Simulation summary

Compound; Symmetry; Case; expt.; Method; Remark; Result
antiferroelectric orthorhombic sodium niobate; Pbcm; -; volume 11.89 Å³/atom (diffraction); DFT (PBEsol); -; cell volume per atom 11.8 Å^3/atom
B2 HfRu; Pm3̄m; -; a = 3.225 Å (diffraction); DFT (PBE); -; unit-cell edge length a 3.245 Å
CsSbS₂; P2₁/c; -; -; HSE06+D3; -; calculated minimum direct energy gap 2.83 eV
rhombohedral bismuth telluride; -; -; smallest direct gap 0.18 eV; B3LYP; it relaxed far from the starting structure; calculated minimum direct energy gap 1.95 eV
rock-salt RbBr; Fm-3m; -; zone-centre TO phonon 88.02 cm⁻¹ (rock salt); MS2; -; zone-center transverse-optic mode frequency ω_TO 84.7 1/cm
marcasite FeTe2; Pnnm; -; -; BLYP; -; total magnetic moment per atom 0.00 Bohr magnetons per atom
C15 ZrMo₂; -; -; formation enthalpy -17.4 kJ/mol (powder, high-temperature direct synthesis calorimetry); optB86b-vdW; -; formation energy per atom -0.13 eV/atom
calcium hexaboride; Pm3̄m; -; a = 4.15 Å (CaB6 type (D21)); AM05; -; unit-cell edge length a 4.128 Å
perovskite praseodymium scandate; -; -; band gap 4.74 eV; DFT (PBE); 4f levels left out; calculated E_gap 4.31 eV
NaCl-type potassium bromide; -; on the r2SCAN+rVV10 structure; band gap 7.3 eV (300 K); HISS; -; calculated minimum direct energy gap 6.22 eV
rhombohedral sulfur; -; -; a = 10.766, c = 4.225 Å (183 K, diffraction); rVV10; -; "unit-cell edge length a 10.702 Å; lattice parameter c 4.221 Å"
neodymium nitride; Fm3̄m; -; a = 5.132 Å (powder); optB86b-vdW; -; unit-cell edge length a 5.137 Å
ilmenite nickel titanate; -; -; a = 5.031, c = 13.788 Å (ilmenite, 298 K); vdW-DF3-opt2; -; "unit-cell edge length a 5.032 Å; lattice parameter c 13.647 Å"
hafnium indium carbide MAX phase; -; -; a = 3.3, c = 14.73 Å (MAX phase); revTPSS; -; "unit-cell edge length a 3.294 Å; lattice parameter c 14.711 Å"
cubic silver molybdate; -; -; a = 9.28 Å (H1_1 (spinel type), diffraction); DFT (PBEsol); -; unit-cell edge length a 9.219 Å
Ba₃ZnSb₂O₉; P6₃/mmc; -; -; revPBE; -; formation energy per atom -1.89 eV/atom
1T-chromium ditelluride; -; -; -; vdW-DF3-opt2; -; spin moment at the Cr site 2.65 Bohr magnetons
cerium hexaboride; Pm3̄m; -; ordered moment 0.7 μB (CaB6 type, for Ce, 1.3 K); DFT (r2SCAN); -; spin moment at the Ce site 0.94 Bohr magnetons
W₅B₂₁; P6₃/m; -; -; MS2; -; formation energy per atom -0.19 eV/atom
Ag₂PdO₂; Immm; on the r2SCAN structure; -; QSGW; -; calculated E_gap 1.64 eV
lithium trivanadate; P2₁/m; -; -; vdW-DF3-opt2; -; calculated minimum direct energy gap 1.88 eV
Sn2P2Se6; P21/c; -; volume 25.25 Å³/atom (diffraction); rVV10; -; cell volume per atom 26.7 Å^3/atom
Cr3Si; Pm-3n; -; formation enthalpy -30 kcal/mol, or -0.325 eV/atom (298 K); DFT (PBEsol); -; formation energy per atom -0.40 eV/atom
MnP-type rhodium germanide; -; -; volume 15.01 Å³/atom (diffraction); optB88-vdW; -; cell volume per atom 15.6 Å^3/atom